When In (I4/mmm) is measured, the volume is 26.02 Å³/atom (diffraction). With MACE-MPA-0 (machine-learned potential), we obtain for In (No. 221) a volume per atom of 29.3 A^3/atom. Experiment gives AlSb (F-43m) a volume of 28.86 Å³/atom (diffraction). Calculations on wurtzite AlSb with PET-OMat-S (machine-learned potential) yield a volume per atom of 30.2 A^3/atom. Calculations on NbTaRuCo5 (No. 25) (at 2.5 GPa) with PBEsol yield a volume per atom of 11.9 A^3/atom. When NbN (Fm-3m) is measured, the volume is 10.47 Å³/atom (diffraction). With WC, we obtain for NbN (No. 186) a volume per atom of 12.9 A^3/atom. Experiment gives Cs2WCl6 (Fm-3m) a volume of 29.87 Å³/atom (293 K, diffraction). Calculations on vacancy-ordered double perovskite Cs2WCl6 with PET-OMat-S (machine-learned potential) yield a volume per atom of 33.1 A^3/atom. In the lab, Ba3PbO (Pm-3m) shows a volume of 32.54 Å³/atom (diffraction). With PBE+D3(BJ), we obtain for inverse perovskite Ba3PbO a volume per atom of 32.6 A^3/atom. Calculations on SrCo2As2 (No. 139) with PBEsol yield a volume per atom of 17.6 A^3/atom. Calculations on Sn7ZnS8 (No. 8) with rev-vdW-DF2 yield a volume per atom of 24.3 A^3/atom. In the lab, NaTaO3 (Pnma) shows a volume of 11.74 Å³/atom (diffraction). With PBE, we obtain for orthorhombic NaTaO3 (No. 62) a volume per atom of 12.1 A^3/atom. Calculations on ZrCo6Ge3Si3 (No. 187) (+0.8% uniaxial strain along [1-100]) with MACE-MPA-0 (machine-learned potential) yield a volume per atom of 12.8 A^3/atom. Calculations on Y4SbO4Cl (No. 12) with SevenNet-l3i5 (machine-learned potential) yield a volume per atom of 19.1 A^3/atom. Measurements on In2O3 (R-3c) find a volume of 12.61 Å³/atom (diffraction). Calculations on In2O3 (No. 62) with MACE-MPA-0 (machine-learned potential) yield a volume per atom of 12.5 A^3/atom. With r2SCAN, we obtain for W2TaSi3 (No. 8) a volume per atom of 14.8 A^3/atom. With r2SCAN, we obtain for In3Cu5O4 (No. 8) (at 2.5 GPa) a volume per atom of 15.3 A^3/atom. Calculations on CdSnO2 (No. 6) with r2SCAN+D3(BJ) yield a volume per atom of 16.9 A^3/atom. With PBEsol+D3(BJ), we obtain for Cd2SeS (P-4m2) a volume per atom of 25.5 A^3/atom. Calculations on ordered Si0.5Ge0.5 (No. 156) with PET-OMat-S+D3(BJ) (machine-learned potential) yield a volume per atom of 21.3 A^3/atom. Calculations on NbWC (No. 156) with vdW-DF-C09 yield a volume per atom of 13.1 A^3/atom. Calculations on ordered Ge0.5Si0.5O2 (No. 5) with PBE yield a volume per atom of 15.9 A^3/atom. With rev-vdW-DF2, we obtain for ordered WS0.25Se1.75 (No. 156) (+1.6% biaxial strain in the (0001) plane) a volume per atom of 20.8 A^3/atom. In the lab, CuYS2 (Pnma) shows a volume of 21.06 Å³/atom (diffraction). With PET-MAD-S 1.6 (machine-learned potential), we obtain for CuYS2 (No. 122) a volume per atom of 23.1 A^3/atom. When Ag2O3 (Fdd2) is measured, the volume is 12.36 Å³/atom (diffraction). Calculations on Ag2O3 (No. 224) with r2SCAN yield a volume per atom of 12.7 A^3/atom. With MACE-MPA-0 (machine-learned potential), we obtain for ordered Hf0.5Ti0.5N (No. 59) a volume per atom of 10.6 A^3/atom. Calculations on ordered Ga0.25Al0.75N (No. 215) (-2% biaxial strain in the (001) plane) with PBEsol yield a volume per atom of 10.5 A^3/atom.